Compound & Space group & System & Functional & Remark & Result & expt. \\
\hline
SnSbTe3 & No. 11 & - & r²SCAN+rVV10 & - & mass density 6.37 g/cm^3; E_hull (compound itself excluded from the hull) 8 meV/atom; E_coh 2.90 eV per atom; Fermi-level density of states 0.47 per eV per atom & - \\
UZrC2 (uranium zirconium carbide) & No. 166 & (10-14) surface plane & PBEsol & - & surface energy per unit area 1.75 J/m^2 & - \\
CaPt & Cmcm & - & r2SCAN & - & volume 22.8 A^3/atom & - \\
ScSb3Te6 & No. 166 & neutral scandium vacancy (V_Sc) & r²SCAN+rVV10 & - & change in net magnetic moment per vacancy 0.00 Bohr magnetons & - \\
Ag2ZnGeTe4 & No. 82 & - & HSE06 & - & calculated smallest direct band-gap energy E_g,dir 0.90 eV & - \\
lithium hexaboride & No. 221 & (110) surface plane & r2SCAN & - & surface energy per unit area 1.41 J/m^2 & - \\
LiNiBi2 & P-3m1 & - & r2SCAN & - & modulus of rigidity 25 GPa; Young modulus 64 GPa & - \\
Al16Sn7VO32 (aluminum tin vanadium oxide) & No. 8 & - & r2SCAN & the magnetic order is undecided & net magnetization 0.05 μ_B/atom & - \\
Cu7AuP16 (copper gold phosphide) & No. 1 & - & r2SCAN & - & mass density 4.82 g/cm^3; E_hull (compound itself excluded from the hull) 20 meV/atom; E_coh 3.69 eV per atom & - \\
half-Heusler YbPtSb & - & - & r²SCAN+rVV10 & - & ΔE_f -1.14 eV per atom & - \\
LaCuGa3 intermetallic & No. 107 & - & r2SCAN & - & volume 19.1 A^3/atom & volume = 19.17 Å³/atom (293 K, diffraction) \\
ZrSi2-type hafnium disilicide & - & (001) surface plane & PBEsol & - & work function 4.33 eV & HfSi2 (Cmcm): work function = 4.51 eV (298 K) \\